ZB InAs
functional: r2SCAN+rVV10
lattice thermal conductivity in its best direction at 300 K by the Boltzmann equation in r2SCAN: 26.81 W/(m K)
rise in the lattice thermal conductivity in r2SCAN with dispersion forces at 300 K with one isotope of each element: 0.2 %

ordered LiIn0.5Al0.5 [R-3m]
functional: r2SCAN
formation energy: -0.27 eV/atom

Gd1 N3 W1 [Pna21]
functional: r2SCAN
lowest optical vibration: 75 cm⁻¹

S4 Sn1 Zn2 [I-4]
functional: r2SCANh
theoretical band gap: 2.61 eV

Cd1 N2 Sn1 [Pna21]
functional: r2SCAN+rVV10
density: 6.96 g/cm³
energy above competing phases: 73 meV/atom
cohesive energy: 3.55 eV/atom

In3 O14 Sb2 Y3 [C2/m]
functional: r2SCAN
shear modulus: 91 GPa
Young's modulus: 233 GPa

Dy6MgSc2HfSe11S3 [P2/m]
functional: r2SCAN+rVV10
bulk modulus: 78 GPa

As4S4 [C2/c]
functional: r2SCAN+rVV10
magnetic moment: 0.00 μB/atom

Ge2 Tc5 Ti2 [P3m1]
functional: PBEsol
magnetic moment: 0.00 μB/atom

As1 Ga1 Ge2 Si4 [Pmm2]
functional: r2SCAN
formation energy: -0.05 eV/atom

Ba3In2Ge4 [P31m]
functional: r2SCAN
formation energy: -0.60 eV/atom

Cu7 O8 [Immm]
functional: r2SCAN
volume: 12.2 Å³/atom

Co1 Mn1 P4 [P21212]
functional: r2SCAN, with independent particles
film's extinction coefficient k at 365 nm: 2.59
film's refractive index n at 365 nm: 4.47

ZnAu2GeS4 [P-4]
functional: r2SCAN
formation energy: -0.36 eV/atom

Cd5 Cs4 Cu2 S8 [Pban]
functional: r2SCAN
bulk modulus: 24 GPa

Nb2 Pd1 Te6 [C2/m]
functional: r2SCAN
volume: 27.6 Å³/atom

ordered Sc0.5Ga0.5N [Pmc21]
functional: r2SCAN
bulk modulus: 161 GPa

Bi6 O12 Pb1 [P-1]
functional: r2SCAN
remark: with spin-orbit coupling
energy above competing phases: 44 meV/atom

cristobalite-type BPO4, temperature: 300
functional: r2SCAN
lattice thermal conductivity along c at 300 K by the Boltzmann equation in r2SCAN: 49.56 W/(m K)

La2 O12 W3 [C2/c]
functional: r2SCAN
magnetic moment: 0.00 μB/atom

Ge2 N8 Ti5(0001) surface [R-3m]
functional: r2SCAN
work function: 5.37 eV

CuBe2AlO4 [R-3m]
functional: r2SCAN+U
magnetic moment: 0.00 μB/atom

Be1 Cd1 P4 Si2 [I-4], temperature: 300
functional: r2SCAN
lattice thermal conductivity in its best direction at 300 K by the Boltzmann equation in r2SCAN: 20.73 W/(m K)
mean lattice thermal conductivity with one isotope of each element at 300 K by the Boltzmann equation in r2SCAN: 21.31 W/(m K)
share of the heat-carrying phonons' scattering that is by four-phonon collisions at 300 K by the Boltzmann equation in r2SCAN: 5.7 %
free path beyond which half of the heat is carried at 300 K by the Boltzmann equation in r2SCAN: 226.0 nm
lattice thermal conductivity along a at 300 K by the Boltzmann equation in r2SCAN: 20.73 W/(m K)
lattice thermal conductivity along b at 300 K by the Boltzmann equation in r2SCAN: 20.73 W/(m K)

anduoite (RuAs2)
functional: r2SCAN
volume: 16.9 Å³/atom
experiment: volume 16.61 Å³/atom (diffraction)